{"compound": "ordered Sc₀.₇₅Ga₀.₂₅N", "space_group": "R-3m, #166", "system": "+2.25% [11-20] uniaxial strain, lateral dimensions fixed", "method": "GGA-PBEsol", "average nearest-neighbor distance [angstrom]": 2.196, "shortest Sc nearest-neighbour distance [angstrom]": 2.216, "longest Sc bond length in the first coordination shell [angstrom]": 2.253}
{"compound": "CuNi₄GaSe₈", "space_group": "F-43m, #216", "method": "GGA-PBE", "near-Fermi-level density of states (DOS, window half-width ≈ 0.4 eV) [states/eV per atom]": 0.585}
{"compound": "orthorhombic perovskite SrRuO₃", "system": "ε_biax = +2.4% in the (100) plane, all other strains zero", "method": "GGA-PBEsol", "remark": "doubtful", "near-Fermi-level density of states (DOS, window half-width ≈ 0.4 eV) [states/eV per atom]": 0.869}
{"compound": "Mn₃As₂P₁₀", "space_group": "P2₁/c, #14", "method": "GGA-PBE", "E_f [eV/atom]": -0.3}
{"compound": "TaReS2Se2", "space_group": "R3m", "method": "PBE+D3(BJ)", "near-Fermi-level density of states (DOS, window half-width ≈ 0.2 eV) [states/eV per atom]": 0.597}
{"compound": "Ta2V3CN4", "space_group": "Cm", "method": "r2SCAN+rVV10", "remark": "doubtful: it includes the strain energy of another functional's geometry", "E_f [eV/atom]": -1.2}
{"compound": "PdNi", "space_group": "P-3m1", "system": "-3% biaxial strain in the (0001) plane", "method": "MACE-MPA-0 (machine-learned potential)", "volume [Å^3/atom]": 13}
{"compound": "Pt₅CoSi₂Ge", "space_group": "Pm, #6", "system": "+2% isotropic strain within the (001) plane", "method": "GGA-PBEsol", "lattice parameter a [angstrom]": 6.442, "lattice constant b [angstrom]": 3.670, "lattice parameter c [angstrom]": 6.280, "volumetric mass density [g/cc]": 15.02, "average nearest-neighbor distance [angstrom]": 2.389, "shortest Co nearest-neighbour distance [angstrom]": 2.317}
{"compound": "NiFe", "space_group": "Pmmn, #59", "system": "+1% isotropic strain within the (001) plane", "method": "GGA-PBEsol", "theoretical electronic band gap [eV]": 0.0}
{"compound": "CuZr", "space_group": "Cm, #8", "system": "+2% isotropic strain within the (010) plane", "method": "GGA-PBEsol", "volume [Å^3/atom]": 17}
{"compound": "SnCdO₂", "space_group": "Cm, #8", "method": "DFT-LDA", "theoretical electronic band gap [eV]": 0.7}
{"compound": "Ta₄SnSe₁₀", "space_group": "R3m, #160", "system": "ε_biax = +2.4% in the (0001) plane, all other strains zero", "method": "DFT-LDA", "remark": "doubtful", "near-Fermi-level density of states (DOS, window half-width ≈ 0.4 eV) [states/eV per atom]": 0.647}
{"compound": "ordered Ge₀.₅Si₀.₅O₂", "space_group": "Pmn2₁, #31", "system": "+4.5% [001]/[100] shear strain", "method": "CHGNet 0.3.0 (machine-learned potential)", "E_strained − E_unstrained [meV per atom]": 7.660, "stress in shear [GPa]": 6.142}
{"compound": "inverse spinel Zn₂SnO₄", "space_group": "Imma, #74", "method": "r²SCAN", "lattice parameter a [angstrom]": 6.005, "lattice constant b [angstrom]": 6.247, "lattice parameter c [angstrom]": 8.696, "volumetric mass density [g/cc]": 6.382, "average nearest-neighbor distance [angstrom]": 2.020, "observed": "Zn2SnO4 (spinel, Fd-3m): density 6.393 g/cm³ (X-ray density)"}
{"compound": "Nb₅N₆", "space_group": "P6₃/mcm, #193", "method": "DFT-LDA", "near-Fermi-level density of states (DOS, window half-width ≈ 0.4 eV) [states/eV per atom]": 0.292}
{"compound": "bcc V", "method": "CHGNet 0.3.0 (machine-learned potential)", "Voigt–Reuss–Hill shear modulus [GPa]": 47.02, "Hill Young's modulus E_H [GPa]": 128.6, "C11 [GPa]": 231.6, "C12 [GPa]": 126.0, "C44 [GPa]": 43.51, "polycrystalline Poisson's ratio ν (Hill average)": 0.367, "observed": "shear modulus 48.1 GPa (bcc, polycrystal), Young's modulus 130 GPa (293 K), C11 229 GPa (bcc), C12 119 GPa (single crystal, 300 K), C44 43.1 GPa (bcc, single crystal), Poisson's ratio 0.365 (isotropic)"}
{"compound": "eta carbide (Fe₂C)", "method": "r²SCAN", "net magnetization [μB/atom]": 1.2, "observed": "Fe2C (ε): saturation moment per atom 1.15 μB"}
{"compound": "PbBr₂", "system": "2D sheet", "method": "GGA-PBEsol", "average nearest-neighbor distance [angstrom]": 3.027, "distance between the outermost atomic planes [angstrom]": 3.335, "lattice parameter a [angstrom]": 4.376, "mean Br-site bond distance (CN = 3) [angstrom]": 3.027}
{"compound": "Ge₅HfN₈", "space_group": "R-3m, #166", "method": "GGA-PBE", "electron effective mass [m_e]": 0.16}
{"compound": "InAl2NAs2", "space_group": "I-4m2", "method": "PET-OMat-S (machine-learned potential)", "volume [Å^3/atom]": 20}
{"compound": "Hg2ZnTe3", "space_group": "C2", "method": "r2SCAN+D3(BJ)", "remark": "doubtful: it includes the strain energy of another functional's geometry", "E_f [eV/atom]": -0.2}
{"compound": "ZrNbTi₂O₈", "space_group": "C222, #21", "system": "+1.6% isotropic strain within the (010) plane", "method": "DFT-LDA", "net magnetization [μB/atom]": 0.0}
{"compound": "Ge₂As₂STe₄", "space_group": "R3m, #160", "system": "+2% isotropic strain within the (0001) plane", "method": "HSE", "theoretical electronic band gap [eV]": 0.6}
{"compound": "RuIr₄Co₃", "space_group": "P2, #3", "system": "+6.75% [001]/[010] shear strain", "method": "GGA-PBE", "remark": "doubtful", "E_strained − E_unstrained [meV per atom]": 33.16, "stress in shear [GPa]": 11.78}
{"compound": "Au₂Ni₃Sn₂", "space_group": "Cm, #8", "system": "uniaxial strain ε = -2.4% along [010]", "method": "GGA-PBE", "near-Fermi-level density of states (DOS, window half-width ≈ 0.2 eV) [states/eV per atom]": 0.649, "E_strained − E_unstrained [meV per atom]": 2.250, "uniaxial stress (+ tensile, − compressive) [GPa]": -1.723}
{"compound": "Sn₃Si₄C₅Ge₂", "space_group": "Cm, #8", "method": "GGA-PBE", "near-Fermi-level density of states (DOS, window half-width ≈ 0.4 eV) [states/eV per atom]": 0.210}
{"compound": "Fe₇Ni", "space_group": "Im-3m, #229", "system": "uniaxial strain ε = +1.5% along [110]", "method": "EAM (force field)", "E_strained − E_unstrained [meV per atom]": 1.623, "uniaxial stress (+ tensile, − compressive) [GPa]": 2.985}
{"compound": "Ta₂O₅", "space_group": "Cmmm, #65", "system": "uniaxial strain ε = +3% along [100]", "method": "PET-OMat-S (machine-learned potential)", "volume [Å^3/atom]": 14, "observed": "unstrained Ta2O5 (Pmmm): volume 12.73 Å³/atom (diffraction)"}
{"compound": "CsCl-type RuSi", "space_group": "Pm-3m", "method": "GGA-PBEsol", "remark": "doubtful: it includes the strain energy of another functional's geometry", "E_f [eV/atom]": -0.7, "observed": "RuSi (phase not stated): formation enthalpy -67 kJ/mol (298 K)"}
{"compound": "ZnCo2S4", "space_group": "Fd-3m", "system": "+3% uniaxial strain along [001]", "method": "GGA-PBEsol", "volumetric mass density [g/cc]": 4.783, "average nearest-neighbor distance [angstrom]": 2.247, "shortest S nearest-neighbour distance [angstrom]": 2.233, "longest S bond length in the first coordination shell [angstrom]": 2.328, "average lateral strain [%]": -0.951}
{"compound": "Ca₃TbNiO₆", "space_group": "R-3c, #167", "method": "PBE+U", "volume [Å^3/atom]": 13}
{"compound": "rock-salt SrTe", "space_group": "Fm-3m, #225", "method": "PET-OMat-S (machine-learned potential)", "v_L (polycrystal) [km/s]": 3.588, "aggregate shear-wave velocity V_S [km/s]": 2.072, "Debye temperature (elastic) [K]": 203.6}